Calculated properties

Q: What does r²SCAN+rVV10 give for LiAgAl2Te4 in I-42m (remark: doubtful)?
A: The CBM effective mass is 0.20 m_e.

Q: What does PET-OMat-S (machine-learned potential) give for Ti2Pt2GaSb in I-42d?
A: The softest optical mode frequency at q = 0 (negative if unstable) is 87.61 cm⁻¹, the average κL at 300 K is 13.12 W/(m·K), the lattice thermal conductivity perpendicular to the c axis at 300 K is 13.65 W/(m·K), the c-axis component of the lattice thermal conductivity tensor at 300 K is 12.05 W/(m·K) and the average lattice thermal conductivity of the isotopically pure crystal at 300 K is 13.27 W/(m·K).

Task: estimate the r²SCAN+D3(BJ) result for ZrS2 in R-3m (+1.5% biaxial strain in the (0001) plane).
Answer: ΔE vs. the undeformed cell 4.994 meV/atom and mean in-plane stress σ∥ (positive = tensile) 2.312 GPa

Q: What does PBEsol+D3(BJ) give for RbNaZnS2 in C2/c?
A: The computed smallest valence-to-conduction band gap at the same k-point is 2.266 eV.

As measured, unstrained Ba3In2O6 (tetragonal, I4/mmm) has a band gap of 2.8 eV (powder).
Task: estimate the r²SCAN+SOC result for Ba3In2O6 in I4/mmm (+3% shear strain between [110] and [001]).
Answer: computed band gap 1.40 eV

As measured, Ag0.5Au0.5 (alloy, Fm-3m) has a formation enthalpy of -0.95 kcal/mol (solid solution).
Q: What does PBEsol give for AuAg in R-3m?
A: The enthalpy of formation is -0.05 eV atom⁻¹.

Experimentally, V2O5 (Pmmn) has a volume of 12.65 Å³/atom (diffraction).
Q: What does SevenNet-0 (machine-learned potential) give for V2O5 in Cc?
A: The volume is 19.2 Å^3/atom.

Task: estimate the GAM result for ZrSc2Pt3Pd3In3 in Imm2.
Answer: enthalpy of formation -0.78 eV atom⁻¹

Task: estimate the HSE06 result for IrPdSi in F-43m (remark: doubtful: it includes the strain energy of another functional's geometry).
Answer: enthalpy of formation -0.72 eV atom⁻¹

Q: What does PET-MAD-S 1.6 (machine-learned potential) give for Hf2VIrO8 in Cmm2?
A: The bulk modulus K is 225 GPa.

Q: What does HSE06 give for SrSnWO6 in P312?
A: The enthalpy of formation is -2.24 eV atom⁻¹.

Task: estimate the DD-RSH-CAM result for CaZn4O5 in I4/mmm.
Answer: computed smallest valence-to-conduction band gap at the same k-point 4.514 eV

Q: What does r2SCAN give for SrNbOsGa in F-43m (remark: without LO-TO splitting)?
A: The highest-frequency Γ mode without LO–TO splitting is 215 cm⁻¹.

Task: estimate the HSE06 result for Ba2Sn3O8 in C2/m (-0.75% biaxial strain in the (001) plane).
Answer: volume 16.0 Å^3/atom

Q: What does r2SCAN give for NaLiCdO2 in P3m1 (+3% biaxial strain in the (11-20) plane, other dimensions held)?
A: The nearest-neighbor distance averaged over all atoms is 2.170 angstrom, the shortest O–neighbor distance in the first coordination shell is 1.978 angstrom and the longest O bond length in the first coordination shell is 2.484 angstrom.

Q: What does r2SCAN give for Na2HgSnS4 in I-4?
A: The volume is 27.0 Å^3/atom.